Simulation summary

PBE0 gives trigonal Ta2BaO6 in P-31m an average volume per atom of 15.7 Å^3/atom.
HSEsol gives monoclinic PdCs2Cl4 in C2/m an average volume per atom of 34.8 Å^3/atom. Measurements on PdCs2Cl4 (P4/mmm) find a volume of 36.76 Å³/atom (diffraction).
PBE predicts that CrWO4 in P-1 has an average volume per atom of 10.6 Å^3/atom.
r2SCAN+U gives orthorhombic Mn2CuO4 in Imma an average volume per atom of 10.5 Å^3/atom. When Mn2CuO4 (Fd-3m) is measured, the volume is 10.25 Å³/atom (diffraction).
r2SCAN+rVV10 predicts that orthorhombic Li4GeO4 in Cmcm has an average volume per atom of 9.4 Å^3/atom. When it is measured, the volume is 9.60 Å³/atom (diffraction).
r2SCAN predicts that orthorhombic Li4SiO4 in Cmcm has an average volume per atom of 8.9 Å^3/atom.
r2SCAN gives orthorhombic CdTlLiCl4 in Cmc21 an average volume per atom of 25.5 Å^3/atom.
r2SCAN+U predicts that SrNiF5 in C2/m has an average volume per atom of 12.4 Å^3/atom.
r2SCAN predicts that tetragonal Pb2BaF6 in P4mm has an average volume per atom of 17.8 Å^3/atom.
r2SCAN gives SrPdCd2 in Cmcm an average volume per atom of 24.1 Å^3/atom.
r2SCAN predicts that trigonal BaMgS2O8 in P-3m1 has an average volume per atom of 14.1 Å^3/atom.
PBE gives Zr4FeOsB4 in Pmm2 an average volume per atom of 13.0 Å^3/atom.
r2SCAN+rVV10 gives orthorhombic AuF3 in Cmcm an average volume per atom of 18.3 Å^3/atom.
r2SCAN+rVV10 predicts that orthorhombic MgLi2F4 in Cmmm (non-spin-polarized) has an average volume per atom of 9.9 Å^3/atom.
r2SCAN gives monoclinic ZnB2S4 in Pc an average volume per atom of 15.7 Å^3/atom.
r2SCAN gives trigonal Be2MgSb2 in P-3m1 an average volume per atom of 20.2 Å^3/atom.
PBE predicts that cubic Ir5Lu in F-43m has an average volume per atom of 16.6 Å^3/atom.
r2SCAN+rVV10 gives monoclinic ScHoO2Br2 in P2/c an average volume per atom of 21.5 Å^3/atom.
r2SCAN+rVV10 gives tetragonal ordered InSb0.5As0.5 in P-4m2 an average volume per atom of 31.3 Å^3/atom.
optB86b-vdW gives SbI in C2/m an average volume per atom of 38.0 Å^3/atom.
r2SCAN+U+rVV10 predicts that monoclinic InMgBr3 in C2/m (non-spin-polarized) has an average volume per atom of 29.4 Å^3/atom. As measured, InMgBr3 (Pnma) has a volume of 28.69 Å³/atom (diffraction).
r2SCAN predicts that monoclinic RhPt2Si in C2/m has an average volume per atom of 14.3 Å^3/atom.
r2SCAN predicts that cubic SnNiCa in P213 has an average volume per atom of 23.6 Å^3/atom.
r2SCAN predicts that triclinic Mn4Ni3LaO12 in P1 has an average volume per atom of 10.7 Å^3/atom.
PBE predicts that PuNi3-type Fe3Gd in R-3m has an average volume per atom of 15.4 Å^3/atom. In the lab, it shows a volume of 15.70 Å³/atom (diffraction).
r2SCAN gives monoclinic TiNiNaO4 in P21/m an average volume per atom of 11.7 Å^3/atom.
r2SCAN+rVV10 gives rhombohedral Pd3KBr7 in R3 an average volume per atom of 26.7 Å^3/atom.
r2SCAN+rVV10 predicts that rhombohedral Ca2NBr in R-3m has an average volume per atom of 20.1 Å^3/atom.
r2SCAN predicts that monoclinic MgNa4Si2Se6 in C2 has an average volume per atom of 23.6 Å^3/atom.
r2SCAN gives Mn4H7 in P-43m an average volume per atom of 6.7 Å^3/atom.
r2SCAN gives monoclinic Re5MoB2 in Cm (non-spin-polarized) an average volume per atom of 12.4 Å^3/atom.
PBE gives cubic Sc2H in Pn-3m an average volume per atom of 17.2 Å^3/atom.